Simulation summary

[HSE06+D3] C14H4S12 (P2_1, #4), -2.4% [100] uniaxial strain (remark: doubtful: the k-points may have missed a band edge, or a crossing of bands): calculated band gap = 2.2 eV
[revTPSS] In2GaAlN4 (Amm2): volume = 13 Å³/atom
[LDA] Mn3Ga (P63/mmc) (remark: not the ground state): magnetic moment = 0.6 μB/atom [lab value: Mn3Ga (D0_22, I4/mmm): saturation moment per atom 0.1 μB]
[DD-r²SCANH] IrBiSe (P2_13, #198), -0.8% [111] uniaxial strain: calculated band gap = 1.0 eV
[HSE] PbMn2S6 (P-31m) (remark: not the ground state): volume = 21 Å³/atom
[WC] Hf3Zr2WN6 (P3m1, #156): calculated band gap = 0.0 eV
[CHGNet 0.3.0+D3(BJ) (machine-learned potential)] Ca2NiPtO6 (P-3m1, #164) (remark: doubtful: the cell is unstable against strain in DFT): elastic constant C11 = 160.1 GPa, elastic constant C12 = 84.17 GPa, elastic constant C13 = 45.78 GPa, elastic constant C33 = 199.6 GPa, elastic constant C44 = -27.93 GPa
[r²SCAN] ordered MgTe0.2Se0.8 (Immm, #71) (remark: doubtful): electron effective mass = 0.30 m_e
[MACE-MPA-0 (machine-learned potential)] BaBiN3 (Pm-3m, #221): volume = 18 Å³/atom
[r²SCAN] PbSiGe2 (Amm2), +0.8% uniaxial strain along [100]: density of states within about 0.2 eV of the Fermi level = 0.056 states/eV per atom, energy relative to the unstrained cell = 0.435 meV/atom, uniaxial stress, positive in tension = 0.736 GPa
[SevenNet-0+D3(BJ) (machine-learned potential)] C5H8N4O4 (Cc), at 4 GPa (remark: doubtful: it relaxed to a cell whose proportions differ from the given one's by over 8%): volume = 8 Å³/atom [lab value: C5H8N4O4 (Cc) at ambient pressure: volume 9.37 Å³/atom (100 K, diffraction)]
[PET-OMat-S (machine-learned potential)] BaSn3S4 (Cmmm), on the lattice of BaPb3S4: bulk modulus = 41 GPa